PBEsol gives TiTa3CN3 (space group P3m1) an average volume per atom of 10.5 Å³ per atom.

r2SCAN gives AlB2-type B2Nb (space group P6/mmm, No. 191) a Debye characteristic temperature from elastic data of 872.6 K. Experiment gives B2Nb (P6/mmm) a Debye temperature of 701 K.

r2SCAN gives hexagonal PoZr (space group P6_3/mmc, No. 194) (+1% strain applied along the [1-100] axis) an average volume per atom of 26.2 Å³ per atom. Experimentally, unstrained PoZr (P63/mmc) has a volume of 24.30 Å³/atom (diffraction).

r2SCAN predicts that KAg3ZrSe2S2 (space group Cmm2) (+3% biaxial strain in the (001) plane, other dimensions held) has a hole effective mass (harmonic mean over directions) of 0.828 m_0, a strain-induced change in total energy of 10.58 meV per atom and a mean in-plane normal stress in the tension-positive convention of 1.924 GPa.

TASK gives orthorhombic Al5As3NP (space group Imm2, No. 44) (at the lattice parameters of Ga5NPAs3) a conduction-band effective mass of 0.32 m_0.

r2SCAN gives orthorhombic Fe3NiO6 (space group Cmmm, No. 65) (remark: not the ground state; doubtful) a spin polarisation near the Fermi level of -97.94 % and a max. atomic spin moment ms of 2.613 μ_B.

GFN1-xTB (tight binding) predicts that cubic Pd12W (space group Im-3, No. 204) has a polycrystalline P-wave velocity of 4.151 km/s, a S-wave velocity of the polycrystalline material of 1.900 km/s and a Debye characteristic temperature from elastic data of 251.4 K.

SevenNet-l3i5+D3(BJ) (machine-learned potential) predicts that rhombohedral Al2BaO6Zr (space group R-3, No. 148) has an average volume per atom of 14.7 Å³ per atom.

r2SCAN+D3(BJ) gives monoclinic C9H3F2NO2S (space group C2/c, No. 15) an average distance from the F site to the atoms in its nearest-neighbour shell of 1.336 Å.

HSE06 predicts that K3WO4F (space group P-43m) (remark: doubtful) has a hole effective mass (harmonic mean over directions) of 5.506 m_0.

HISS predicts that orthorhombic AgCo4Cu (space group Amm2, No. 38) has an average volume per atom of 13.7 Å³ per atom.

SG4 predicts that tetragonal Nb3Pd4 (space group I4/mmm, No. 139) has a N(E) within ~0.2 eV of EF of 0.825 states/eV per atom.